First-principles data

RhBO3 (R-3c, #167) / DFT-r2SCAN / E_f: -1.8 eV atom⁻¹
GaF3·2H2O (C2/m, #12) / r²SCAN+rVV10 / density ρ: 3.05 g cm⁻³ / cohesive energy of the solid: 3.90 eV atom⁻¹
RbNiFeCl6 (P312, #149) / DFT-r2SCAN / net spin moment: 0.8 μB per atom
H-LaBO3 (P21/m, #11) / r²SCANh / calculated band gap: 5.9 eV
Sr3OsO6 (P21/c, #14) / DFT-PBE / net spin moment: 0.0 μB per atom [measured: Sr3OsO6 (cubic B-site-ordered double perovskite, Fm-3m): saturation moment per atom = 0.077 μB (film, 1.9 K, SQUID-VSM magnetometry)]
TiMnPt (P21/m, #11) / DFT-r2SCAN / calculated band gap: 0.0 eV
W3Si6C6N14 (P-62m, #189), no spin / r²SCAN+rVV10 / E_f: -0.8 eV atom⁻¹
Rh3Pd2In6 (P4/mmm, #123) / DFT-PBE / E_f: -0.4 eV atom⁻¹
BaNiS2 (I212121, #24) / DFT-HSE06 / calculated band gap: 2.3 eV
Ca4Y8Co5Bi (Immm, #71) / DFT-r2SCAN / mean atomic volume: 26 Å3/atom
Li2CuO2 (Immm, #71) / HSE06+D3 / net spin moment: 0.0 μB per atom [measured: saturation moment per atom = 0.198 μB (single crystal, in a saturating field, 1.45 K, pulsed-field magnetization to 60 T)]
LuRh3Ge2 (P6/mmm, #191) / DFT-r2SCAN / E_f: -0.8 eV atom⁻¹
CsBr3 (Pnma) / r²SCAN+rVV10 / mean atomic volume: 38 Å3/atom
NiGeP2 (P-1, #2) / DFT-PBE / mean atomic volume: 16 Å3/atom
LiCuGe3Te4 (R3m) / r²SCAN+D4 / calculated band gap: 0.7 eV
Fr2AgTaS4 (C2) / r²SCAN+rVV10 / mean atomic volume: 33 Å3/atom
KTlCl4 (I41/a, #88) / DFT-r2SCAN / mean atomic volume: 31 Å3/atom [measured: volume = 30.33 Å³/atom (diffraction)]
KPdF3 (Pnma, #62) / DFT-HSE06 / mean atomic volume: 16 Å3/atom
LiAuCl2 (P42/mbc, #135) / r²SCANh / E_f: -1.2 eV atom⁻¹
Tm2CdS4 (Fd-3m, #227) / DFT-r2SCAN / density ρ: 5.60 g cm⁻³ / energy relative to the most stable decomposition products: -19 meV atom⁻¹ [measured: density = 5.63 g/cm³ (spinel)]
NaLiBe2N2 (P21) / r²SCAN+rVV10 / bulk modulus: 79 GPa
Na2Ag2ZnTe3 (P63mc) / DFT-r2SCAN / E_f: -0.6 eV atom⁻¹
La2HgF8 (Immm, #71) / DFT-r2SCAN / net spin moment: 0.0 μB per atom
NaMn4O8 (C2/m, #12) / DFT-r2SCAN / density ρ: 4.66 g cm⁻³ / cohesive energy of the solid: 4.82 eV atom⁻¹ / N(E_F): 0.12 per eV per atom